{"formula": "InHfTaO6", "sg": "P-1", "xc": "r2SCANh", "computed least direct gap [eV]": 4.63, "density [g/cm³]": 9.21}
{"formula": "Co2CrVO8", "sg": "Cm", "xc": "r2SCAN+U", "computed least direct gap [eV]": 1.42}
{"formula": "Y3Mn2As2F7", "sg": "Immm", "xc": "r2SCAN+U", "computed least direct gap [eV]": 1.47}
{"formula": "KGe3AsS5", "sg": "P1", "xc": "DFT-HSE06", "computed least direct gap [eV]": 2.46}
{"formula": "Gd3GaO6", "sg": "Cmc21", "xc": "DFT-r2SCAN", "computed least direct gap [eV]": 4.24}
{"formula": "Bi2HgSe4", "sg": "C2/m", "xc": "DFT-HSE06", "computed least direct gap [eV]": 1.23}
{"formula": "Rb2Zn3O4", "sg": "C2/c", "xc": "DFT-HSE06", "computed least direct gap [eV]": 3.08, "density [g/cm³]": 5.07, "energy above competing phases [meV/atom]": -27}
{"formula": "Ca2MnCrO6", "sg": "C2/m", "xc": "r2SCAN+U", "computed least direct gap [eV]": 0.61}
{"formula": "LiI", "sg": "F-43m", "xc": "DFT-HSE06", "computed least direct gap [eV]": 5.08, "density [g/cm³]": 2.55, "energy above competing phases [meV/atom]": 48, "lab value": "LiI (Fm-3m): density 4.06 g/cm³ (activated scintillator); LiI (NaCl structure, Fm-3m): band gap 6.1 eV"}
{"formula": "Sr3Fe4CrO12", "sg": "C2", "xc": "r2SCAN+U", "computed least direct gap [eV]": 1.97}
{"formula": "β-ZrNCl", "xc": "DFT-HSE06", "computed least direct gap [eV]": 3.17, "lab value": "smallest direct gap 3.4 eV (at an unstated temperature, by optical absorption)"}
{"formula": "Ba3Hf2SnO9", "sg": "P-3m1", "xc": "r2SCANh", "computed least direct gap [eV]": 6.02, "computed band gap with spin-orbit coupling [eV]": 5.73, "density [g/cm³]": 7.98, "energy above competing phases [meV/atom]": -1}